Computed values

When LaNi2P2 (100) in I4/mmm (4.0 Å film) is calculated with PBE, the specific surface energy is 1.23 J m⁻².

When PdBiSb in P-1 is calculated with PET-OMat-S (machine-learned potential), the GH is 15.38 GPa, the Young's modulus E in the Hill approximation is 42.22 GPa, the Hill-averaged Poisson ratio is 0.373, the longitudinal sound velocity vl (polycrystalline) is 2.793 km s⁻¹, the polycrystalline shear wave velocity is 1.258 km s⁻¹ and the Debye temperature ΘD from the average sound velocity is 144.7 K.

When a neutral Au vacancy (next to 7 In and 1 Sn) in Au2In3Sn in R3m (24-atom cell) is calculated with PBEsol, the density of states N(E) averaged over approximately EF ± 0.4 eV is 0.396 states/eV per atom.

We ran HSE06@PBE on ordered Ga0.25Al0.75N in Cm and found that its calculated electronic band gap is 4.66 eV. When Ga0.25Al0.75N (alloy, P63mc) is measured, the band gap is 5.2 eV (film, doped, 295 K, photoluminescence).

We ran PET-OMAD-S (machine-learned potential) on In3GaSb4 in P-43m and found that its bulk modulus B is 42 GPa.

When Zr2TaAu in Ama2 is calculated with PBEsol, the formation energy is -0.29 eV atom⁻¹.

When Na2NbSbO6 in R3 is calculated with PBE (remark: doubtful), the direction-averaged hole mass mh (harmonic mean) is 4.243 mₑ.

When Na substituting for Mg (site 1 of 2) in Mg2SiO4 in P-3m1 (12.5% Na) is calculated with PBEsol, the total spin moment per cell is 1 μ_B and the largest local magnetic moment (spin contribution) is 0.117 μ_B.

We ran PBE on the (110) surface of rutile TiO2 in P42/mnm (6.4 Å film) and found that its electron affinity (EA) is 4.99 eV. As measured, TiO2 (rutile, P42/mnm) has an electron affinity of 4 eV (single crystal, derived from Au barrier height, assuming effective mass 9 m0, Au Schottky barrier).

When a neutral S interstitial in GeSSe in P3m1 (24-atom cell, from the pure elements) is calculated with PBE+D3(BJ), the formation enthalpy is 0.57 eV.

When PdNi in P-6m2 is calculated with MEAM (force field) (remark: without LO-TO splitting), the maximum zone-center phonon frequency (no LO-TO splitting) is 230 cm⁻¹.

When Rb substituting for K in ordered K0.5Na0.5MgF3 in P4/mmm (1 in 4) is calculated with PBEsol, the cell length a is 3.959 angstrom, the unit-cell parameter c is 7.914 angstrom, the doped-site bond distance d_avg, averaged over the 12 nearest neighbours is 2.853 angstrom and the change in average atomic volume is 0.671 %.

When Mg2ZnO3 (001) in Immm (13.5 Å film) is calculated with PBEsol, the valence band maximum below the vacuum level is 4.36 eV.

We ran HSE06 on the (10-10) surface of Na2ThF6 in P-62m (5.2 Å film) and found that its valence band maximum below the vacuum level is 9.08 eV.

When Ta substituting for Nb (site 1 of 3) in WNb3 in Pmmm (under -0.8% of biaxial strain in the (100) plane ({110} on the underlying cubic axes), 4.17% Ta) is calculated with PBEsol, the density of states N(E) averaged over approximately EF ± 0.4 eV is 0.983 states/eV per atom.

We ran PBE on Mg substituting for In in InAs (6.25% Mg) and found that its cell length a is 6.162 angstrom, its doped-site bond distance d_avg, averaged over the 4 nearest neighbours is 2.624 angstrom and its change in average atomic volume is -0.546 %.

We ran LDA (VWN) on Tl2AlInSe4 in I-42m and found that its direction-averaged hole mass mh (harmonic mean) is 0.460 mₑ.

We ran PBEsol on the (11-20) surface of W2CSi in P-6m2 (8.9 Å film) and found that its average distance from each atom to its closest neighbor is 2.206 angstrom, its vertical distance between the film's topmost and bottommost nuclei is 7.655 angstrom and its shortest interatomic contact is 1.993 angstrom.

We ran PBE on a neutral Li interstitial in Li2CuO2 in Immm (25-atom cell) and found that its total spin moment per cell is 4 μ_B and its largest local magnetic moment (spin contribution) is 0.478 μ_B.

When Sn substituting for P (site 2 of 5) in ordered Ga0.5Al0.5P0.625As0.375 in Cm (1 in 10) is calculated with PBEsol (remark: doubtful: the moment doesn't fit the electron count, so bands are partly filled on this k-mesh), the total spin moment per cell is 0.555 μ_B and the largest local magnetic moment (spin contribution) is 0.064 μ_B.

We ran PBE+D4 on Al substituting for Si in alpha-quartz SiO2 (1 in 9) and found that its total spin moment per cell is 1 μ_B and its largest local magnetic moment (spin contribution) is 0.226 μ_B.

We ran PBE on Al4GeO8 in C2/m and found that its direction-averaged hole mass mh (harmonic mean) is 4.163 mₑ.

We ran r²SCAN on ordered In0.4Ga0.6As0.8Sb0.2 (11-20) in R3m (4.2 Å film) and found that its electron affinity (EA) is 3.63 eV.

When Pd substituting for Ag in Zr3Ag in P4/mmm (under -1% of biaxial strain in the (001) plane, 1 in 8) is calculated with r²SCAN, the density of states N(E) averaged over approximately EF ± 0.4 eV is 1.187 states/eV per atom.

When antifluorite Li2S (111) in Fm-3m (13.1 Å film) is calculated with LDA (remark: doubtful: it includes the strain energy of another functional's geometry), the specific surface energy is 0.45 J m⁻².

When ordered W0.875Mo0.125 in P-4m2 is calculated with EAM (force field), the atomic volume is 16.6 Å³/atom.

When WMo6 in R-3 is calculated with PBEsol, the cell length a is 11.73 angstrom, the unit-cell parameter c is 2.716 angstrom, the calculated density is 11.69 g/cm³, the average distance from each atom to its closest neighbor is 2.713 angstrom and the shortest interatomic contact is 2.713 angstrom.

We ran r²SCAN on K2Mg2SbAs in Imma and found that its atomic volume is 29.5 Å³/atom.

We ran PBEsol on ordered Ga0.25Al0.75P0.75As0.25 (11-20) in R3m (9.7 Å film) and found that its valence band maximum below the vacuum level is 5.45 eV.

When zinc-blende GaP in F-43m is calculated with MACE-MPA-0 (machine-learned potential), the atomic volume is 20.9 Å³/atom. As measured, GaP (F-43m) has a volume of 20.24 Å³/atom (diffraction).

We ran r2SCAN+D3(BJ) on Si substituting for As (site 5 of 6) in GaB5As6 in Cm (1 in 18) and found that its ΔE_sub is 0.34 eV.

We ran PET-OMat-S (machine-learned potential) on InBi in P4/nmm and found that its atomic volume is 31.4 Å³/atom. Experimentally, it has a volume of 29.88 Å³/atom (diffraction).